| crystal | symmetry | case | measured | method | result |
|---|---|---|---|---|---|
| TeO2 | C2/c | V substituting for Te, 1 in 8 | undoped TeO2 (amorphous): optical gap = 3.79 eV (UV optical absorption) | r²SCAN+rVV10 | calculated max. energy gap near EF 1.132 eV; calculated occupied-unoccupied gap 1.132 eV |
| tetragonal Ge3Si5 | P-4m2 | Sn on the Si site (SnSi) (next to 2 Ge and 2 Si), 1 in 20 | - | DFT (r2SCAN) | calculated max. energy gap near EF 0.626 eV; calculated occupied-unoccupied gap 0.626 eV |
| spinel ZnGa2O4 | Fd-3m | - | - | hybrid DFT (HSE06) | calculated max. energy gap near EF 4.399 eV; calculated occupied-unoccupied gap 4.399 eV |
| hexagonal Cl2H12Sr7 | P-6 | - | - | DFT (LDA) | calculated max. energy gap near EF 3.588 eV; calculated occupied-unoccupied gap 3.588 eV |
| kesterite Cu2GeS4Zn | I-4 | Ag on the Ge site (AgGe), 1 in 5 | undoped Cu2GeS4Zn (I-4): band gap = 2.25 eV (single crystal, spectroscopic ellipsometry at room temperature) | hybrid DFT (HSE06) | calculated max. energy gap near EF 1.535 eV; calculated occupied-unoccupied gap 0.000 eV |
| orthorhombic BaCaTe3Zn | Cmcm | neutral Zn monovacancy (VZn), 36-atom cell | - | HISS | calculated max. energy gap near EF 1.466 eV; largest single-site spin moment (m_max) 0.424 μB |
| CoC4N2H4Cl2 | - | two-dimensional structure | - | HISS | calculated max. energy gap near EF 3.275 eV; calculated occupied-unoccupied gap 3.275 eV; largest single-site spin moment (m_max) 2.696 μB |
| monoclinic Ga3InP2Sb2 | C2 | Al on the In site (AlIn), 1 in 4 | - | DD-PBE0 | calculated max. energy gap near EF 0.878 eV; calculated occupied-unoccupied gap 0.878 eV |